DFT results

Crystal & Space group & Functional & Magnetization M [μB/atom] & expt. \\
\hline
MnCoRuGe & F-43m & r2SCAN meta-GGA & 0.00 & MnCoRuGe (alloy, Fm-3m): saturation moment per atom = 1.025 μB (5 K, VSM magnetisation isotherm up to 40 kOe) \\
CaCo4Sb12 & Im-3 & r2SCAN meta-GGA & 0.10 & - \\